Computed values

At the HSE06 level, BaAg2SiSe2S2 (space group Fmm2) shows a computed bandgap energy of 1.65 eV.
At the HISS level, La5ScIn2N2 (space group I4/mmm) shows a computed bandgap energy of 0.00 eV.
According to HSE06, Au3Ni (space group P63/mmc) has a computed bandgap energy of 0.00 eV.
According to mTASK, Sr2SnI6 (space group C2/m) has a computed bandgap energy of 3.51 eV.
At the HSE06 level, BaSrAuO2I (space group C2/m) shows a computed bandgap energy of 3.44 eV.
According to HISS, body-centered tetragonal In (-1% uniaxial strain along [001]) has a computed bandgap energy of 0.00 eV. Experimentally, unstrained In (I4/mmm) has a band gap of 0 eV (a metal, no gap).
At the DD-RSH-CAM level, Cs2AgCl7 (space group I4/mmm) (+0.8% uniaxial strain along [001]) shows a computed bandgap energy of 2.51 eV.
According to HSE06, CaGa2As2O7 (space group R32) has a computed bandgap energy of 5.33 eV.
At the HSE06 level, Li2YSbSe4 (space group P2/m) shows a computed bandgap energy of 1.60 eV.
At the rev-vdW-DF2 level, Ti2Nb3CN4 (space group P-6m2) shows a computed bandgap energy of 0.00 eV.
According to r²SCAN+rVV10, WOBr3 (space group C2/m) (+1% uniaxial strain along [100]) has a computed bandgap energy of 0.00 eV.
According to PBEsol+D3(BJ), Cs2Li2MgZnS4 (space group C222) has a computed bandgap energy of 3.04 eV.
At the r²SCAN+SOC level, Cs3Au2I (space group Immm) (-3% uniaxial strain along [001]) shows a computed bandgap energy of 3.00 eV.
At the OFR2 level, Pb2Zn2STe3 (space group Pm) shows a computed bandgap energy of 0.65 eV.
At the B3PW91 level, orthorhombic CaCl2 (space group Pnnm) shows a computed bandgap energy of 7.39 eV. As measured, it has a band gap of 10.5 eV (single crystal, XPS and quantum yield).
At the SCAN+rVV10 level, Ba2Bi2O5 (space group P4/mmm) shows a computed bandgap energy of 0.00 eV.